| formula | space group | system | method | remark | result | expt. |
|---|---|---|---|---|---|---|
| BP (dopant: Be, doping density: 10^19.05/cm³, growth: 1100 °C at anion share 0.6) | - | - | VASP (PBEsol with hybrid band edges) | - | log₁₀(p/cm⁻³) 18.83; EA − EV 0.0792 eV; log₁₀ of the solute saturation concentration in cm⁻³ 18.78; dopant chemical potential relative to saturation 0.147 eV | - |
| tetragonal PrCoGe (001) | No. 129 | treated as non-magnetic | r²SCAN | - | surface energy 0.5 J/m2 | - |
| hexagonal TlBO3 | No. 182 | - | r2SCAN+rVV10 | - | net spin moment 0.0 μB per atom | - |
| WS2 (dopant: Nb, doping density: 10^15.6/cm³, growth: 900 °C at anion share 0) | - | - | VASP (PBEsol with hybrid band edges) | an upper limit | decimal logarithm of the compensation charge density in cm⁻³ 12 | - |
| tetragonal Ba2ZnO2Se | No. 123 | - | PBE | - | volume 21 Å³/atom | - |
| Si: silicon with 1 Au, 2 C and 2 H added, and 2 Si removed, structure 0abe3f | - | - | Our DFT code (PBEsol) | - | total energy change from the initial state -3.30 eV | - |
| orthorhombic perovskite NaPaO3 | - | - | r2SCAN+rVV10 | - | ρ_calc 7.02 g/cm^3; ΔE vs. competing phases 21 meV/atom; atomization energy per atom 6.64 eV/atom | - |
| cubic Ba2RhTaO6 | No. 225 | - | r²SCAN | - | ρ_calc 8.18 g/cm^3; atomization energy per atom 6.19 eV/atom | - |
| Pt/Ru(0001) at −2% strain, 150 °C | - | - | VASP (RPBE) | - | minimum energy change for swapping with a second-layer atom 0.44 eV; metal–adsorbate stretching frequency of CO adsorbed atop 504 cm⁻¹; C–O stretching frequency of atop CO 2082 cm⁻¹; temperature at which desorption occurs 297 K; fractional coverage of CO 0.20 ML | - |
| trigonal ordered K0.5Na1.5ThP2 | No. 164 | - | HSE06 | - | theoretical smallest direct band-gap energy Eg,dir 1.86 eV | - |
| LaSI | Pbca | - | r2SCAN+rVV10 | - | theoretical band gap 2.6 eV | - |
| hexagonal CsZnP | No. 194 | - | HSE06 | - | theoretical band gap 1.1 eV | - |
| MgRhCu4 | Cmmm | - | PBE | - | E_form -0.1 eV/atom | - |
| orthorhombic SrSnO3 (strontium stannate) | No. 74 | - | r2SCAN+rVV10 | - | largest principal effective mass of holes 3.25 m0; VB1–VB2 splitting at the VBM 0.53 eV; minimum energy separation to the next conduction band for states near the CBM 3.67 eV; minimum VB1–VB2 splitting over states near the VBM 0.15 eV | - |
| cubic Ba2Ir | No. 225 | - | PBE | - | E_form -0.1 eV/atom | - |
| Co2P | Pnma | - | r²SCAN | - | E_form -0.4 eV/atom | formation enthalpy -45 kcal/mol (298 K) |
| ZnTe (dopant: P, doping density: 10^18.82/cm³, growth: 850 °C at anion share 0.55) | - | - | HSE (33% exact exchange) with PBEsol spin-orbit shift | - | EA − EV 0.0447 eV | - |
| tetragonal BaIrSi3 (100) | No. 107 | - | PBE | - | workfunction 3.5 eV | - |
| matlockite-type barium hydride bromide | - | - | an estimate of Eu²⁺'s light (r2SCAN+U ΔSCF and a learned potential's force constants) | - | estimated Eu²⁺ Stokes shift 0.76 eV; estimated spectral width of the luminescence band of divalent europium at 300 K 387 meV | - |
| KSrBiF6 | Cmcm | - | r²SCAN | - | ρ_calc 5.10 g/cm^3; ΔE vs. competing phases 16 meV/atom | - |
| tetragonal Hf2CuAl5 | No. 123 | - | r²SCAN | - | volume 16 Å³/atom | - |
| trigonal NiCuSb2 | No. 164 | - | r²SCAN | - | net spin moment 0.0 μB per atom | - |
| quartz-type boron arsenate | - | - | r²SCAN | - | volume 10 Å³/atom | volume 10.25 Å³/atom (diffraction) |
| rhombohedral TlPd2Se3 | No. 166 | - | r2SCAN+rVV10 | - | volume 23 Å³/atom | - |
| Ti2Nb2CuZn | Pmma | - | r²SCAN | - | ρ_calc 7.14 g/cm^3; atomization energy per atom 4.67 eV/atom; density of states at the Fermi energy 0.857 per eV per atom | - |
| rhombohedral ordered Sr0.5Ca0.5Ni2 | No. 166 | - | r²SCAN | - | E_form 0.0 eV/atom | - |
| ZnTe, doped with 10^20.4 cm⁻³ Li and 10^20.2 cm⁻³ Al, grown at 1000 °C with anion share 0.95 | - | - | Our DFT code (r2SCAN) | - | log₁₀(p/cm⁻³) 20.03; EA − EV 0.0447 eV; log₁₀ of the solute saturation concentration in cm⁻³ 20.83; dopant chemical potential relative to saturation -0.184 eV | - |
| BaAg2Al2 | I4/mmm | - | PBE | - | ρ_calc 5.56 g/cm^3; ΔE vs. competing phases 67 meV/atom; atomization energy per atom 2.99 eV/atom; density of states at the Fermi energy 0.59 per eV per atom | - |
| MoS2, doped with 10^20.3 cm⁻³ Nb, grown at 700 °C with anion share 0.7 | - | - | VASP (PBEsol) | in holes, at the solubility limit | common logarithm of the doping limit per cubic centimetre 20.64 | - |
| Mg3BN3 | P63/mmc | interstitial H | the study of a defect in DD-RSH-CAM (on r2SCAN+rVV10's structures) | - | Hi donor transition level below the CBM, calculated with DD-RSH-CAM 0.51 eV; acceptor charge transition level (CTL) of the defect above EV in DD-RSH-CAM 3.04 eV; DD-RSH-CAM depth of the defect's deepest level from the nearer band edge 0.51 eV | - |
| Be2Zn | Fd-3m | - | PBE | - | E_form 0.1 eV/atom | - |
| rhombohedral GdSBr | No. 166 | - | r2SCAN+rVV10 | - | volume 29 Å³/atom | - |